First-principles data

We ran DFT-PBEsol on B2 AlNi in Pm3̄m (ε_[001] = +3.6%, uniaxial) (remark: without LO-TO splitting) and found that its maximum zone-center phonon frequency (no LO-TO splitting) is 302 cm^-1.
When a 2D form of SnSb₂Te₄ is calculated with DFT-HSE06, the calculated VBM–CBM gap is 0.81 eV.
We ran SevenNet-0 (machine-learned potential) on TiPbSr₂O₆ in P4mm (remark: doubtful: it relaxed to a cell whose proportions differ from the given one's by over 8%) and found that its C44 is 27.81 GPa.
When Cr₂SrBaO₆ in Fm3̄m (with the lattice vectors of BaSrMo₂O₆) is calculated with DFT-PBE, the density of states N(E) averaged over approximately E_F ± 0.2 eV is 0.780 states/eV per atom, the near-E_F spin polarization is 100 % and the largest on-site spin moment is 1.915 μ_B.
We ran PET-OMAD-S (machine-learned potential) on Ti₂PbSiO₈ in P3m1 and found that its atomic volume is 24.3 Å^3/atom.
We ran DFT-PBE on Pd₈PI in P4̄ and found that its calculated VBM–CBM gap is 0.00 eV.
We ran DFT-PBE on rock-salt TiN in Fm3̄m and found that its atomic volume is 9.6 Å^3/atom. As measured, it has a volume of 9.49 Å³/atom (diffraction).
When ZrGe in Cmcm is calculated with RPBE, the calculated VBM–CBM gap is 0.00 eV. In the lab, ZrGe (Pnma) shows a band gap of 0 eV (metallic, no gap).
When CdPt₃ in Pm3̄m is calculated with DFT-PBE, the mean nearest-neighbour distance is 2.857 Å, the cell length a is 4.041 Å and the average nearest-neighbor distance at the 12-coordinate Cd site is 2.857 Å. As measured, CdPt3 (Pm-3m) has a = 3.977 Å (α', ordered Cu3Au type).
We ran GLLB-SC on ordered Ge₀.₂₅Si₀.₇₅O₂ in C2 and found that its m_h* (harmonic average over directions) is 2.931 m_e.
We ran MACE-MPA-0+D3(BJ) (machine-learned potential) on YAlO3 in R3m and found that its enthalpy of formation is -3.11 eV atom⁻¹. In the lab, YAlO3 (perovskite, Pnma) shows a formation enthalpy of -1813.4 kJ/mol (298 K).
When 15R-ZnS (R3m configuration 2 prior to optimization) is calculated with DFT-PBEsol, the energy relative to the R3m (form 1) phase is 0.30 meV per atom.